Computed values

We ran rev-vdW-DF2+SOC on MnS2 (P-3m1) (+3.6% biaxial strain in the (0001) plane) and found that its computed electronic band gap is 0.0 eV. Experiment gives unstrained MnS2 (Pa-3) a band gap of 2.0 eV (approximate value quoted from Zhou et al.). We ran MACE-MPA-0 (machine-learned potential) on sodium niobium oxide (NaNbO2) (P-6m2) and found that its elastic stiffness coefficient c44 is 23.15 GPa, its Poisson's ratio (Voigt–Reuss–Hill average) is 0.310, its longitudinal wave velocity of the polycrystalline aggregate is 6.495 km s⁻¹, its transverse elastic wave velocity in the polycrystal is 3.406 km s⁻¹ and its elastic-constant Debye temperature TD is 499.3 K. When GeIr2Si3Ti4 (Amm2) is calculated with MACE-MPA-0 (machine-learned potential) (remark: without LO-TO splitting), the top zone-centre optical mode is 397 cm⁻¹. When Ge2LaMo2O16Y3 (C2) ((010)-plane biaxial strain: +3%) is calculated with TASK (remark: doubtful), the effective mass of electrons is 3.25 m0. When HgMgSeTe (Pmn21) is calculated with SevenNet-l3i5 (machine-learned potential), the bulk modulus B is 37 GPa. When calcium sodium selenide (CaNa2Se2) (P-3m1) (in the CaAg2Se2 lattice) is calculated with PBEsol, the effective mass of electrons is 0.22 m0. We ran PET-OMat-S (machine-learned potential) on Mn4SSe3 (Amm2) (remark: not the ground state) and found that its bulk modulus B is 46 GPa. We ran PBEsol on Mn3Co2PtNi2 intermetallic (Fmm2) ((001)-plane biaxial strain: +1.2%) (remark: doubtful) and found that its volume per atom is 12 Å^3/atom. We ran BEEF-vdW on V2CoMg intermetallic (F-43m) and found that its magnetic moment per atom is 0.7 μB per atom. When In3Al3P2As4 (P3m1) (+0.75% biaxial strain in the (0001) plane) is calculated with PBEsol, the directional harmonic mean hole mass ⟨1/mh*⟩⁻¹ is 0.138 m0, the total energy per atom referenced to zero strain is 1.158 meV atom⁻¹ and the half-trace of the in-plane stress tensor (compression negative) is 1.018 GPa. When Li7TaO6 (R3) (+1% biaxial strain in the (10-10) plane, other dimensions held) is calculated with DD-r2SCANH, the computed electronic band gap is 7.5 eV. When Au2GeSe3 (Cmc2_1) is calculated with r2SCAN, the effective mass of electrons is 0.31 m0. When BGa2InSb4 (R3m) (at 1 GPa) is calculated with HISS, the density of states within about 0.2 eV of the Fermi energy is 0.028 states/eV per atom. When gallium aluminum phosphide (GaAl2P3) (Cc) (uniaxial strain ∥ [100]: -2%) is calculated with HSE06, the computed lowest direct band-gap energy E_dir is 2.593 eV, the directional harmonic mean hole mass ⟨1/mh*⟩⁻¹ is 0.321 m0, the total energy per atom referenced to zero strain is 3.653 meV atom⁻¹ and the axial stress under uniaxial loading (tensile positive) is -2.775 GPa. When zirconium niobium molybdenum germanide (ZrNb2MoGe4) (R-3m) is calculated with PET-OMAD-S (machine-learned potential), the elastic stiffness coefficient c11 is 205.9 GPa, the elastic stiffness coefficient c12 is 165.5 GPa, the elastic stiffness coefficient c13 is 113.0 GPa, the elastic stiffness coefficient c33 is 143.3 GPa and the elastic stiffness coefficient c44 is 48.52 GPa. We ran PBEsol on Au2GaSn2 (Cmc21) and found that its lowest optical phonon frequency at Γ (imaginary shown as negative) is 26.71 cm⁻¹. We ran PBEsol on AuBe5-type Ni5U ((001)-plane biaxial strain: +2%) and found that its computed electronic band gap is 0.0 eV. We ran r2SCAN on Sr4Mg4SnGe3 (Pm) (remark: doubtful: the gap is so narrow that the bands may be inverted) and found that its directional harmonic mean hole mass ⟨1/mh*⟩⁻¹ is 0.202 m0. When CrFe5Al2 intermetallic (I4/mmm) (uniaxial strain ∥ [001]: -2.4%) is calculated with LDA, the magnetic moment per atom is 0.5 μB per atom. We ran r2SCAN+D3(BJ) on 4Hc-tantalum diselenide (P6_3mc) (+1% biaxial strain in (0001), no Poisson relaxation) and found that its average nearest-neighbour interatomic distance is 2.602 Å, its min. Ta–1NN distance is 2.600 Å and its longest Ta–neighbour distance in the first coordination sphere is 2.605 Å. We ran HSE06 on nitinol austenite (remark: doubtful: it includes the strain energy of another functional's geometry) and found that its relative energy E_rel (reference: P4/nmm structure) is -9.81 meV atom⁻¹. We ran M08-SO on C24H20ClNO2S2 (P-1) and found that its computed lowest direct band-gap energy E_dir is 3.269 eV. When SnSb4Se7 (P-3m1) is calculated with r2SCANh (remark: doubtful), the computed electronic band gap is 0.5 eV. We ran AM05 on FePb intermetallic (P6/mmm) (FM configuration) and found that its volume per atom is 19 Å^3/atom. We ran HSE06 on AsMgPSi (P1) (P1 site ordering, fraction of unlike pairs = 58%) and found that its ρ_calc is 2.991 g/cm³, its average nearest-neighbour interatomic distance is 2.350 Å, its unit-cell parameter a is 6.607 Å, its unit-cell edge length b is 6.656 Å and its unit cell dimension c is 8.219 Å. When copper germanium sulfide (Cu2GeS3) (Imm2) ((001)-plane biaxial strain: +0.5%) is calculated with HSE06 (remark: doubtful), the computed lowest direct band-gap energy E_dir is 0.673 eV. In the lab, unstrained Cu2GeS3 (Cc) shows a band gap of 1.59 eV (exciton photoluminescence). When C6Ge2Nb3Si5 (P3m1) is calculated with r2SCAN+rVV10, the density of states within about 0.4 eV of the Fermi energy is 0.313 states/eV per atom. When TaMo2Ni intermetallic (R-3m) is calculated with r2SCAN+rVV10, the computed electronic band gap is 0.0 eV. We ran LDA on In3BP3As (P3m1) and found that its volume per atom is 22 Å^3/atom. When Ga4N3P (Amm2) is calculated with PBEsol, the elastic-constant Debye temperature TD is 525.3 K. When Ta5Cr2 intermetallic (C2/m) (in the Ta5Mo2 lattice) is calculated with PBEsol, the density of states within about 0.2 eV of the Fermi energy is 1.077 states/eV per atom, the Hill shear modulus is 52.83 GPa, the aggregate Young's modulus Y (VRH) is 143.6 GPa, the Poisson's ratio (Voigt–Reuss–Hill average) is 0.359, the longitudinal wave velocity of the polycrystalline aggregate is 4.121 km s⁻¹ and the transverse elastic wave velocity in the polycrystal is 1.931 km s⁻¹. When titanium molybdenum aluminum carbide (TiMo2AlC2) (P6_3/mmc) is calculated with HISS, the bulk modulus B is 257 GPa.